Simulation summary

Crystal; Symmetry; System; Functional; Remark; Result; lab value
tetragonal Ba2SrCaTi4O12; I4/mmm; -2% (110) biaxial strain; PET-OMAD-S (machine-learned potential); -; V/N 12 Å³ per atom; -
Ga2LuAlO6; R3; -1% uniaxial strain along [0001]; DFT-r2SCAN; -; average electron effective mass 0.32 m0; -
zinc-blende SiGe; -; -; PET-MAD-S 1.6 (machine-learned potential); -; V/N 21 Å³ per atom; -
C; Fd-3m; -; WC; -; theoretical min. direct gap 5.600 eV; smallest direct gap 7.4 eV (diamond, single crystal, 300 K, type IIa, optical)
monoclinic Y2Bi2Se3Te3; Cm; -4.5% (100) biaxial strain; PBE+D3(BJ); -; average electron effective mass 0.58 m0; -
rock-salt AlAs; Fm-3m; -; PW91; -; "D(E) averaged from about 0.2 eV below to about 0.2 eV above E_F 0.420 states/eV per atom; average v_F 7.194 10⁵ m/s"; -
tetragonal Fe2PtPd; P4/mmm; -3% biaxial strain in (100), no Poisson relaxation; DFT-r2SCAN; -; magnetic moment 1.7 μB per atom; -
Ge7C5; R3; -; DFT (LDA); doubtful: it includes the strain energy of another functional's geometry; E_f 0.6 eV/atom; -
hexagonal SmCo3Ga2; P6/mmm; -; DFT-PBE; -; V/N 15 Å³ per atom; -
tetragonal YOBiS2; P4/nmm; -; PBE+D3(BJ); -; V/N 21 Å³ per atom; -
hexagonal Zn4Ga2O7; P63/mmc; uniaxially strained by +1.5% along [11-20]; vdW-DF; -; average electron effective mass 0.21 m0; -
Zn2SSe; P-4m2; -; vdW-DF-C09; -; theoretical E_g 1.8 eV; -
trigonal Hf2GeO6; P-3m1; -; DFT-PBE; -; theoretical min. direct gap 2.387 eV; -
tetragonal Rb2HCl; P4/mbm; -; DFT-PBE; -; E_f -1.0 eV/atom; -
NbWSe3S; -; sheet, +3.2% biaxial strain in its plane; GFN1-xTB (tight binding); -; "D(E) averaged from about 0.2 eV below to about 0.2 eV above E_F 0.833 states/eV per atom; elastic strain energy 16.23 meV/atom; mean in-plane 2D stress (positive = tensile) 2.397 N/m"; -
orthorhombic HfNb5N6; Cmmm; -; WC; -; V/N 11 Å³ per atom; -
alpha-SnO; P4/nmm; +3.6% (001) biaxial strain; PBE+D3(BJ); -; V/N 18 Å³ per atom; unstrained SnO (P4/nmm): volume 17.46 Å³/atom (diffraction)
rutile-type WO2; -; -; DFT-PBEsol; -; D(E) averaged from about 0.2 eV below to about 0.2 eV above E_F 0.292 states/eV per atom; -
cubic InAlO3; Pm-3m; -; vdW-DF-C09; doubtful; D(E) averaged from about 0.2 eV below to about 0.2 eV above E_F 0.267 states/eV per atom; -
LiAg3Cl4; P-43m; -; PET-OMat-S (machine-learned potential); without LO-TO splitting; highest Γ-point phonon frequency 302 cm-1; -
orthorhombic Fe3C; Pnma; +1.5% biaxial strain in (100), no Poisson relaxation; DFT-PBEsol; -; magnetic moment 1.4 μB per atom; unstrained Fe3C (cementite, Pnma): saturation moment per atom 1.2 μB (291 K, average per Fe atom at 18 C)
SnCdSSe; -; freestanding sheet; HSEsol; -; theoretical min. direct gap 1.090 eV; -
trigonal CsLi3O2; P-3m1; -; GLLB-SC; doubtful; hole effective mass (harmonic mean over directions) 6.090 m0; -
Ba2SbNbS6; P-3m1; -; DFT-PBEsol; doubtful: the gap is so narrow that the bands may be crossed or inverted; theoretical min. direct gap 0.271 eV; -